DFT results

As measured, Pt2Si (I4/mmm) has a volume of 15.49 Å³/atom (diffraction). When alpha-Pt2Si is calculated with HSE, the mean atomic volume is 15.3 A^3/atom.
When Al2MnFe4 (space group R-3m) (at a pressure of 2 GPa) is calculated with CHGNet 0.3.0 (machine-learned potential), the mean atomic volume is 11.7 A^3/atom.
When Mo4W2Ta3 (space group P-3m1) is calculated with EAM (force field), the mean atomic volume is 16.4 A^3/atom.
When scheelite-type LaAsO4 is calculated with r2SCANh, the mean atomic volume is 13.2 A^3/atom.